Computed values

At the r2SCAN level, body-centered cubic tantalum metal shows an average volume per atom of 18 A^3/atom. When Ta (Im-3m) is measured, the volume is 18.06 Å³/atom (diffraction). At the r2SCAN+D3(BJ) level, Hf<sub>2</sub>TaSe<sub>4</sub>Te<sub>2</sub> in P3m1 (-0.5% uniaxial strain along [1-100]) shows a density of electronic states g(E) within roughly 0.2 eV on either side of the Fermi level of 0.348 states/eV per atom, a strain energy of 0.196 meV per atom and a uniaxial stress (tension positive) of -0.499 GPa. At the r2SCAN level, Al<sub>2</sub>Ge<sub>2</sub>O<sub>7</sub> in C2/m shows a lowest ω<sub>opt</sub>(Γ) (< 0 if imaginary) of -84.23 cm-1, an ε<sub>∞</sub> (isotropic average) of 3.175 and an orientationally averaged refractive index in the long-wavelength limit of 1.782. According to rev-vdW-DF2, C54 RuAl<sub>2</sub> (+1.5% uniaxial strain along [010]) (remark: without LO-TO splitting) has a highest-frequency Γ mode without LO–TO splitting of 459 cm-1. According to mBEEF, orthorhombic NiGe in Pnma (+0.8% biaxial strain in the (010) plane) has a calculated energy band gap of 0.0 eV. At the PBEsol+DMFT level, Y<sub>2</sub>TiAl<sub>9</sub> in P-3m1 shows a calculated energy band gap of 0.0 eV. At the PBEsol level, LiSe in P-1 (remark: without LO-TO splitting) shows a highest-frequency Γ mode without LO–TO splitting of 355 cm-1. According to WC, ErPt5 in P6/mmm has a spin polarisation in the vicinity of the Fermi level of -56.97 % and a maximum site-projected spin moment of 2.574 μB. At the HSE06 level, B<sub>2</sub>NP in P-4m2 (-1.2% biaxial strain in the (110) plane) shows a calculated energy band gap of 2.1 eV. At the r2SCAN+rVV10 level, GeBi<sub>2</sub>Te<sub>4</sub> in R-3m (-1.5% uniaxial strain along [0001], other dimensions held) shows a nearest-neighbor distance averaged over all atoms of 3.022 angstrom, a shortest bond length from Bi to its first coordination sphere of 3.046 angstrom and a maximum distance from Bi to its first-shell neighbors of 3.248 angstrom. According to PBEsol, Cu<sub>3</sub>Zn in P6<sub>3</sub>/mmc has a phonon contribution to the basal-plane electrical resistivity at room temperature of 3.406 uOhm cm, a phonon contribution to the c-axis resistivity at room temperature of 2.484 uOhm cm, a λ<sub>ep</sub> of 0.188 and an electron mean free path λ (300 K) of 26.97 nm. According to PBEsol, LiYLuF<sub>7</sub> in Amm2 has a formation energy from the elements of -3.7 eV/atom.